Calculated properties

defect chalcopyrite CdGa2Se4 (space group I-4), +4.5% biaxial strain in the (001) plane by PBEsol → volume 26 Å3/atom; vs measured: unstrained CdGa2Se4 (I-4): volume = 25.28 Å³/atom (diffraction)
WP (space group P6₃mc) by PET-OMat-S (machine-learned potential) → volume 16 Å3/atom; vs measured: WP (Pnma): volume = 14.39 Å³/atom (diffraction)
ScNbSn₄ (space group I422), +1.5% biaxial strain in the (110) plane by PBEsol → volume 23 Å3/atom
Ti4S2Se3Te3 (space group P3m1) by rVV10 → volume 24 Å3/atom
BaSr₂Ti₃O₉ (space group P3̄m1) by PBEsol → volume 12 Å3/atom
Sn₃As₄ (space group P6₃/m) by LDA → volume 31 Å3/atom
PtCoNi2Si4 (space group Pm) by vdW-DF2 → volume 14 Å3/atom
Ni₂InGe (space group Fm3̄m) by r2SCAN → volume 14 Å3/atom